DFT results

At the LDA level, ReTiTe₄ (P-6m2) (2 GPa) shows a density of states within about 0.2 eV of the Fermi level of 0.761 states/eV per atom.
According to vdW-DF2, CuAu-ordered In₀.₅Ga₀.₅Sb (P-4m2) (remark: without LO-TO splitting) has a highest zone-center phonon frequency of 166 cm-1.
According to PBEsol, SiO₂ (Fddd) has a volume of 14 Å³/atom. Measurements on SiO2 (P3221) find a volume of 12.56 Å³/atom (298 K, diffraction).
At the PBE+D3(BJ) level, V₃WSe₇Te (P3m1) shows a formation energy of -0.6 eV/atom.
According to PBEsol, MoCrN₂ (P-6m2) (constrained to the TiMoN₂ lattice) has a theoretical band gap of 0.0 eV.
According to PET-OMat-S (machine-learned potential), TiOsP (P-62m) (-3% biaxial strain in the (10-10) plane) has a volume of 14 Å³/atom.
At the PET-OMat-S (machine-learned potential) level, LaNaSbI (P4/mmm) shows a volume of 35 Å³/atom.
At the PBEsol level, a free-standing 2D crystal of MoSeTe (under an in-plane biaxial strain of +2%) shows an energy relative to the unstrained cell of 9.595 meV/atom and a mean in-plane stress, positive in tension of 2.330 N/m.
At the PBEsol level, HfAl₂SrO₆ (P4/mmm) shows a mean electron effective mass of 0.55 m_e.
At the r2SCAN level, a free-standing 2D crystal of VOBr (under an in-plane biaxial strain of +1.5%) shows a mean distance to the nearest neighbour of 2.168 Å, a height between the outermost atoms of 5.425 Å, a shortest distance from V to its first shell of neighbours of 1.987 Å and a longest distance from V to its first shell of neighbours of 2.120 Å.
According to PET-MAD-S 1.6 (machine-learned potential), ordered InAs₀.₆₂₅Sb₀.₃₇₅ (Pm) has a volume of 31 Å³/atom.
According to HSE06@PBE, MgCd2ZnO4 (Pm) (-0.8% biaxial strain in the (100) plane) has a theoretical smallest direct gap of 1.982 eV.
At the r2SCAN+D3(BJ) level, Ga₂AlAu₃S₃Se₃ (Cm) shows a density of 6.781 g/cm³, a mean distance to the nearest neighbour of 2.377 Å, a lattice constant a of 5.998 Å, a lattice constant b of 10.55 Å, a lattice constant c of 8.600 Å and a β of the conventional cell of 101.0 °.
At the PBE level, NbAlO₄ (P-4m2) (20 GPa) (remark: doubtful) shows a hole mass (harmonic mean over directions) of 1.097 m_e.
At the PBEsol level, SnTiGe₂O₈ (Cmmm) (remark: without LO-TO splitting) shows a highest zone-center phonon frequency of 786 cm-1.
At the PBEsol level, ordered Zr₀.₅Ti₀.₅O₂ (Cmmm) (biaxial ε_∥ = -2.4%, (100) plane) shows a volume of 11 Å³/atom.